DFT results

* Sr2PtAuGa12 (I4/mmm), +3% biaxial strain in the (100) plane, other dimensions held: HISS density of states within about 0.4 eV of the Fermi level 0.241 states/eV per atom, energy relative to the unstrained cell 17.52 meV/atom, mean in-plane stress, positive in tension 4.386 GPa
* Al3Au7 (C2/m), same cell size and shape as Pd7Al3: HSE06 calculated band gap 0.00 eV
* niobium(III) nitride (NbN) (I41md): SevenNet-l3i5 (machine-learned potential) bulk modulus 266 GPa [lab value: NbN (hexagonal epsilon-NbN, P63/mmc): bulk modulus 360 GPa (powder, synchrotron XRD in diamond-anvil cell)]
* InAuMg2S4 (I-42m), +3% equibiaxial strain in (001): PET-MAD-S 1.6 (machine-learned potential) energy relative to the unstrained cell 5.894 meV/atom, mean in-plane stress, positive in tension 1.322 GPa
* Ag2GeS3 (Cc): r2SCAN formation energy -0.30 eV per atom [lab value: Ag2GeS3 (Cmc21): formation enthalpy -198 kJ/mol (298 K, EMF)]
* Li2BaCrO4 (I-42m): r2SCAN mean electron effective mass 1.72 electron masses
* Pd2PtCd2Se8 (C2/m): PBEsol density of states within about 0.4 eV of the Fermi level 0.335 states/eV per atom
* Pd4La2GeSb3 (P-4m2): SevenNet-0 (machine-learned potential) shear modulus (Hill average) 17.77 GPa, Young's modulus (Hill average) 50.29 GPa, elastic constant C11 121.5 GPa, elastic constant C12 79.69 GPa, elastic constant C13 91.73 GPa, elastic constant C33 117.5 GPa
* Li2GeCl4 (I4/mmm), same cell size and shape as Li2GeBr4: LDA mean electron effective mass 0.30 electron masses
* Co2PdNi2 (C2/m): optPBE-vdW density of states within about 0.2 eV of the Fermi level 1.128 states/eV per atom, spin polarisation near the Fermi level -74.43 %, largest spin moment on one atom 1.693 μB
* ZnFeMn2C (P4/mmm): PET-OMat-S (machine-learned potential) formation energy -0.07 eV per atom
* AgCdAlTe3 (Cm): HSE06 shortest distance from Cd to its first shell of neighbours 2.810 Å, longest distance from Cd to its first shell of neighbours 2.881 Å
* Zn7S5SeTe (R3m), under uniaxial strain of +0.5% in the [0001] direction: HSE06 calculated band gap 1.16 eV
* PtNi3La4O10 (P-1), -1% equibiaxial strain in (001): PBEsol (remark: doubtful) volume 12.4 Å³ per atom
* ordered Mg0.5Cd0.5S (Amm2): r2SCAN+D3(BJ) calculated band gap 2.31 eV
* HfV2N (P4/nmm): r2SCAN density 9.590 g/cm³, mean distance to the nearest neighbour 2.214 Å, lattice constant a 3.173 Å, lattice constant c 10.13 Å, mean distance from the Hf site to its 5 nearest neighbours 2.244 Å